Computed values

- HfN (#194), (0001) plane strained biaxially by +1.5%: PET-MAD-S 1.6 (machine-learned potential) mean atomic volume 12 A^3/atom; vs measured: unstrained HfN (Fm-3m): volume = 11.53 Å³/atom (diffraction)
- ordered Sn₀.₁Si₀.₉ (#82): PBEsol bulk modulus B 86 GPa
- galena (PbS): PBE mean atomic volume 27 A^3/atom; vs measured: volume = 25.86 Å³/atom (120 K, diffraction)
- YPbPO (P4/mmm): MACE-MPA-0 (machine-learned potential) Voigt–Reuss–Hill shear modulus 38.58 GPa, E_Hill 102.0 GPa, stiffness matrix element C11 152.8 GPa, stiffness matrix element C12 85.56 GPa, stiffness matrix element C13 54.22 GPa, stiffness matrix element C33 169.8 GPa
- L12 Ag₃In: WC N(E) within ~0.2 eV of E_F 0.307 states/eV per atom
- Sb₂S₃, nanosheet: PBEsol mean nearest-neighbor separation 2.696 angstrom, thickness excluding van der Waals radii 6.471 angstrom, lattice parameter a 3.865 angstrom, d_avg (S site to first-shell neighbours) 2.760 angstrom
- BaAl2HfO6 (R32): RPBE effective mass of electrons 0.57 m_0
- Li₃LuV₄O₁₂ (#1): PBE+U formation energy -2.6 eV/atom